First-principles data

GaBeAsTe (#160), spin polarization neglected | hybrid DFT (HSE06) | average volume per atom 23 Å³ per atom
brookite titanium(IV) oxide | r2SCAN+rVV10 | average volume per atom 11 Å³ per atom; vs experiment: volume 10.72 Å³/atom (diffraction)
Cu2Mo2S5 (P-1) | r2SCAN+rVV10 | average volume per atom 17 Å³ per atom
RbRa4B3N6 (Im-3m) | DFT (r2SCAN) | average volume per atom 20 Å³ per atom
PtCaOF2 (#25) | DFT (r2SCAN) | average volume per atom 13 Å³ per atom
rhombohedral copper(I) ferrite | r2SCAN+U | average volume per atom 11 Å³ per atom; vs experiment: volume 11.41 Å³/atom (diffraction)
gallium tin oxide (Ga2SnO3) (#6) | r2SCAN+rVV10 | average volume per atom 13 Å³ per atom
ruthenium vanadium oxide (RuVO4) (#109) | r2SCAN+U | average volume per atom 10 Å³ per atom
Ru3O4 (P21/c) | DFT (r2SCAN) | average volume per atom 11 Å³ per atom
Fe3VO6 (Ibca) | r2SCAN+U | average volume per atom 10 Å³ per atom
Sc2GeS5 (#194) | r2SCAN+rVV10 | average volume per atom 22 Å³ per atom
zinc indium nitride (Zn2InN) (#143) | DFT (r2SCAN) | average volume per atom 15 Å³ per atom
calcium silver copper chloride (CaAgCuCl4) (#62) | DFT (r2SCAN) | average volume per atom 24 Å³ per atom
Li3As (trilithium arsenide) (#194) | SCAN | average volume per atom 16 Å³ per atom; vs experiment: volume 16.27 Å³/atom (diffraction)
Na2CuNiF6 (P21/c) | DFT (r2SCAN) | average volume per atom 11 Å³ per atom
aluminum tungsten nitride (Al2W3N6) (#8) | DFT (r2SCAN) | average volume per atom 10 Å³ per atom
PaNi2Ir3 (P6/mmm) | DFT (r2SCAN) | average volume per atom 16 Å³ per atom
strontium carbide (Sr6C) (#12) | DFT (r2SCAN) | average volume per atom 49 Å³ per atom
tin molybdenum nitride (SnMoN) (#2) | r2SCAN+rVV10 | average volume per atom 16 Å³ per atom
tetragonal Ru2Si3 (P-4c2), no spin | DFT (r2SCAN) | average volume per atom 14 Å³ per atom; vs experiment: Ru2Si3 (P-4c2): volume 13.47 Å³/atom (diffraction)
ordered Ag3AuTe1.5S0.5 (#44) | r2SCAN+rVV10 | average volume per atom 23 Å³ per atom
cobalt zinc silicide (Co2ZnSi) (#187) | DFT (r2SCAN) | average volume per atom 11 Å³ per atom
europium dysprosium silicide (Eu3Dy2Si3) (#12) | DFT (r2SCAN) | average volume per atom 26 Å³ per atom
scandium gallium oxide (ScGaO) (#139) | DFT (r2SCAN) | average volume per atom 17 Å³ per atom